Calculations on Cs2ZrCl3I3 (space group R3m, rhombohedral) with DFT (PBEsol) yield a computed smallest direct gap of 2.054 eV.
With DFT (PBE), we obtain for wurtzite Si0.5Ge0.5 (space group P63mc, hexagonal) a computed smallest direct gap of 0.393 eV.
With DFT (PBE), we obtain for cubic perovskite LaAlO3 (+3% uniaxial strain along [110], other dimensions held) a computed smallest direct gap of 3.344 eV. Experiment gives unstrained LaAlO3 (R-3c) a band gap of 5.6 eV (single crystal, optical measurement).
With DFT-LDA, we obtain for ordered Zr0.5Hf0.5O2 (space group I-4m2, tetragonal) (on the lattice of ZrTiO4) a computed smallest direct gap of 4.353 eV.
Calculations on a freestanding sheet of ZrSe2 (+2.4% uniaxial strain along a shortest lattice vector) with PBE0@PBE yield a computed smallest direct gap of 2.623 eV.
With DFT-LDA, we obtain for 2H-SiC (space group P63mc) a computed smallest direct gap of 3.902 eV. As measured, SiC (cubic, F-43m) has a smallest direct gap of 6.0 eV (300 K).
With HSE06+D3(BJ), we obtain for antifluorite Li2O a computed smallest direct gap of 7.115 eV.
With mBJ, we obtain for Al3PAsSb (space group P3m1, trigonal) a computed smallest direct gap of 1.337 eV.
With DFT-LDA, we obtain for ordered LiNb0.5Ta0.5O3 (space group R3, rhombohedral) (on the lattice of Li2NbBiO6) a computed smallest direct gap of 4.059 eV.
Calculations on HfSn2GeO8 (space group Imm2, orthorhombic) with DFT (PBE) yield a computed smallest direct gap of 1.484 eV.
Calculations on InGaAlP3 (space group Cm) (+0.75% biaxial strain in the (100) plane) with DFT (r2SCAN) yield a computed smallest direct gap of 1.904 eV.
With r2SCAN+rVV10, we obtain for C (space group Fd-3m, cubic) a computed smallest direct gap of 5.850 eV. Experimentally, it has a smallest direct gap of 7.3 eV (diamond, 298 K).